Crystal  Space group  Case  Theory  Atomic volume [Å3/atom]  measured
Pt2SeI2  I-4m2, tetragonal  -  r2SCAN+rVV10  28  -
Li2Fe2MoO5  Cm, monoclinic  -  r2SCAN+U  10  -
ScTi3S6  R-3  -  r2SCAN  19  -
Bi2Sn5As2Te5  R-3m, rhombohedral  -  r2SCAN+rVV10  30  -
IrBC4N4  C2/m  no spin  r2SCAN  14  -
ScNi3B2  P6/mmm, hexagonal  -  PBE  11  -
LiLuTe2  P-3m1  -  r2SCAN  28  -
Mg2MnZn3  R-3m, rhombohedral  -  r2SCAN  16  -
Rh3Be5  I4/mmm  -  PBE  10  -
manganese dibromide  P-3m1, trigonal  -  r2SCAN+U+rVV10  27  -
La5Cr3Tc3O18  P3, trigonal  -  r2SCAN  12  -
Y2InGa2  P4/mbm, tetragonal  -  r2SCAN  23  -
CsLi2TlCl4  P4/mcc  -  r2SCAN+rVV10  26  -
CrVO4-type indium orthovanadate  -  -  r2SCAN  14  volume = 13.53 Å³/atom (diffraction)
Nd4O5Te  I-4  -  PBE  19  -
SrCa2WO6  P-1  -  r2SCAN  15  -
CrCoGe  P-62m, hexagonal  -  PBE  13  CrCoGe (P63/mmc): volume = 12.43 Å³/atom (300 K, diffraction)
trifluorosilane  R3m, rhombohedral  -  r2SCAN+D4  15  -
TiBeAs  P4/nmm, tetragonal  -  r2SCAN  14  -
PtBe2Al  I4/mmm, tetragonal  -  r2SCAN  11  -
NaEuO(SO4)  Cmme  -  r2SCAN  13  -
SrB2O2F4  P21/c, monoclinic  -  PBE  13  -
Sr3Ga2P4  Pnnm, orthorhombic  -  HSE06  25  -
Fe2OBr4  C2/m, monoclinic  -  r2SCAN+U+rVV10  26  -